Computed values

As measured, C (Fd-3m) has a smallest direct gap of 7.3 eV (ultraviolet reflectance with Kramers-Kronig analysis). According to HSE06@PBE, lonsdaleite (C) [P63/mmc] has a calculated Eg^dir of 6.290 eV.